First-principles data

Within DFT-r2SCAN, Fe₃Rh (space group R3̄m) is found to have a volume of 12.7 Å³ per atom.
Within r2SCAN+U, NiTcO₃ (space group R3̄) is found to have a density of 6.34 g/cm³ and an energy above competing phases of 74 meV/atom.
BeSnF4 (space group P21/m) was studied in HSE06+D3, where its net moment equals 0.00 μB per atom.
Ta₂Cr₃Si (space group P6₃/mmc) was studied in DFT-r2SCAN, where its volume equals 13.6 Å³ per atom.
Co₃Sc₂F₁₅ (space group P2/m) was studied in r2SCAN+U, where its density equals 2.99 g/cm³ and its energy above competing phases equals 27 meV/atom.
Within DFT-r2SCAN, Y₂Cu₃Zn₁₄ (space group R3̄m) (without spin polarization) is found to have a volume of 15.0 Å³ per atom.
Within a Pourbaix diagram (r2SCAN, with tabulated energies of ions and oxides), Co₃Ni₂Be₄P (space group P4/nmm) (pH: 7) is found to have a driving force to decompose in water at pH 7 and 1.23 V of 4.23 eV per atom, a share of its atoms other than O and H that dissolve or leave as gas at pH 7 and 1.23 V of 20 % and a volume of the solids with oxygen that it turns into at pH 7 and 1.23 V, over its own of 2.6.
Within DFT-HSE06, YSF (space group P6₃/mmc) is found to have a volume of 19.8 Å³ per atom. When it is measured, the volume is 19.75 Å³/atom (diffraction).
NaSbF₆ (space group Fm3̄m) was studied in DFT-r2SCAN, where its density equals 2.99 g/cm³, its energy above competing phases equals 7 meV/atom and its cohesive energy equals 3.84 eV/atom.
Tl₃VSe₄ (space group I4̄3m) was studied in DFT-r2SCAN, where its net moment equals 0.00 μB per atom.
Within r2SCAN+U, NiMnRh₂O₆ (space group R3) (remark: the magnetic order is undecided) is found to have a net moment of 0.50 μB per atom.
Within DFT-PBEsol, Li₂AgAsSe₄ (space group I4̄2m) is found to have an energy of formation of -0.47 eV per atom.